monoclinic Al4 Ga2 In1 P8 Sc1 [Pm, #6] | PBE0 | calculated energy gap: 2.6 eV
IrSbTe [Pca21], (100) surface, 6.4 Å film | HSE06@PBE | ionization energy: 5.1 eV
alpha-quartz SiO2 [P3121], (0001) surface, 5.5 Å film | r²SCAN | ionization energy: 8.7 eV; vs experiment: SiO2 (amorphous): ionisation energy 9.4 eV
Pt2Bi3Sb [R-3], (0001) surface, 4.0 Å film | r²SCAN | work function Φ: 3.9 eV
hexagonal Cu1 Ti1 (112̄0) surface [P6̄m2, #187], 8.1 Å film | GGA-PBEsol | electronic DOS in a window of about ±0.2 eV centered on the Fermi energy: 1.237 states/eV per atom
rhombohedral Co1 Ir1 Ni2 Si8 [R3̄m, #166] | r²SCAN (remark: doubtful: the cell and its end members may not have kept one structure) | CoNiSi₄–IrNiSi₄ mixing energy (R3̄m endmembers as reference): 8.320 meV per atom
tetragonal As1 In1 [I4̄m2, #119], Cd_{In}, under -1.5% of biaxial strain in the (001) plane, 12.5% Cd | optB88-vdW | calculated electronic gap between occupied and empty levels: 0.000 eV
rhombohedral As3 Cd4 Cs1 (112̄0) surface [R3̄m, #166], 9.0 Å film | r²SCAN | ionization energy: 4.1 eV
hexagonal C1 Ta1 (101̄0) surface [P6₃mc, #186], 11.8 Å film | GGA-PBEsol | mean NN distance: 2.041 angstrom | vertical distance between the film's topmost and bottommost nuclei: 10.75 angstrom | shortest interatomic distance d_min: 1.968 angstrom
Hf1 Se1 Te1, ultrathin sheet, under +2% of biaxial strain in its plane | GGA-PBEsol | calculated electronic gap between occupied and empty levels: 0.000 eV
trigonal Be1 S2 Zn1 [P3m1, #156], neutral S_{Be}, under -3% of biaxial strain in the (0001) plane, 36-atom cell, from the pure elements | GGA-PBEsol (remark: doubtful: it includes the strain energy of another functional's geometry) | formation enthalpy: 4.1 eV
tetragonal B5 C1 La1 [P4mm, #99], neutral V_{La}, 56-atom cell | r²SCAN | electronic DOS in a window of about ±0.4 eV centered on the Fermi energy: 0.183 states/eV per atom
rhombohedral Al2 Nb1 Ru4 Ti1 (101̄0) surface [R3̄m, #166], 5.0 Å film | r²SCAN | calculated energy gap: 0.0 eV
monoclinic Au1 Cu3 Sn4 (010) surface [C2/m, #12], 10.5 Å film | RPBE | electronic DOS in a window of about ±0.2 eV centered on the Fermi energy: 0.336 states/eV per atom
B1 LiF (110) surface, 9.9 Å film | HSE06@PBE | EA: 0.9 eV; vs experiment: LiF (Fm-3m): electron affinity 1 eV (nanostructure, 15 nm nanocrystalline film on Si(001), not epitaxial, (e)
tetragonal Al1 In1 Pt1 [I4̄m2, #119], under +3.6% of biaxial strain in the (001) plane | GGA-PBEsol | electronic DOS in a window of about ±0.4 eV centered on the Fermi energy: 0.394 states/eV per atom
Cd4Se3S [P-43m] | GGA-PBEsol | average volume per atom: 27 Å^3/atom
WMoGeSi3 [P4mm], Zn substituting for Si (next to 4 Ge, 4 Mo, 1 Si and 1 W), under +2% of biaxial strain in the (001) plane, 8.33% Zn | LDA | cell parameter a: 3.277 angstrom | unit-cell parameter c: 7.880 angstrom | average bond length at the dopant site (10 nearest neighbors): 2.670 angstrom | relative change in mean atomic volume: 0.713 %
Ba2SnO4 [I4/mmm], (001) surface, 13.4 Å film | WC | ionization energy: 3.4 eV
hexagonal Ag1 Ge1 Ti1 (101̄0) surface [P6̄2m, #189], 5.8 Å film | GGA-PBE | surface energy per unit area: 1.3 J m-2
rhombohedral C3 Hf2 N1 Zr2 [R3̄m, #166], neutral V_{Zr}, 32-atom cell, from the pure elements | GGA-PBEsol | formation enthalpy: 9.1 eV
tetragonal Al2 Cu1 Ru1 (110) surface [P4/mmm, #123], 4.3 Å film | GGA-PBEsol | work function Φ: 4.8 eV
orthorhombic Ge2 Ta1 (001) surface [Fddd, #70], 8.9 Å film | PET-MAD-S 1.6 (machine-learned potential) | surface energy per unit area: 1.6 J m-2
InGa2Al2P5 [Cm] | MACE-MPA-0 (machine-learned potential) | Voigt–Reuss–Hill shear modulus: 40.60 GPa | isotropic Young's modulus in the Voigt–Reuss–Hill (VRH) scheme: 105.0 GPa | frequency of the highest optical mode at Γ in the computed cell: 418.5 cm-1 | Poisson's ratio ν_H in the Hill approximation: 0.294 | theoretical Vickers hardness (H_v, empirical model): 6.131 GPa | longitudinal wave speed c_L in a polycrystal: 6.292 km s⁻¹
IrCo2Ni3Al6 [I4/mmm], neutral Al vacancy (14-fold site), 24-atom cell | RPBE (remark: doubtful) | total magnetic moment per cell: 2.716 μB | maximum atom-resolved spin moment: 0.639 μB
orthorhombic ordered Ba₀.₅Sr₀.₅ZnOS (010) surface [Amm2, #38], 5.8 Å film | r²SCAN | EA: 2.5 eV
hcp Pt [P63/mmc], (11-20) surface, 9.7 Å film | GGA-PBEsol (remark: doubtful: it includes the strain energy of another functional's geometry) | surface energy per unit area: 2.1 J m-2; vs experiment: Pt (Fm-3m): mean surface energy 2.49 J/m² (by extrapolating the liquid's surface tension to 0 K)
rhombohedral Ag1 As1 I1 In1 (112̄0) surface [R3m, #160], 4.3 Å film | LDA | surface energy per unit area: 0.4 J m-2
perovskite LaInO₃ (001) surface, 8.7 Å film | GGA-PBE | EA: 3.5 eV
rhombohedral ordered Sn₀.₅Ge₀.₂₅Si₀.₂₅ (112̄0) surface [R3m, #160], 4.2 Å film, hydrogen-capped | PW91 (remark: doubtful: it includes the strain energy of another functional's geometry) | surface energy γ relative to the bulk crystal and gas-phase H₂: 0.193 J m-2
rhombohedral Mg1 N2 Sn1 (112̄0) surface [R3m, #160], 5.1 Å film | LDA | ionization energy: 5.2 eV
hexagonal ordered Si₀.₅Sn₀.₅ (0001) surface [P6̄m2, #187], 13.9 Å film, hydrogen-capped | r²SCAN | calculated energy gap: 0.5 eV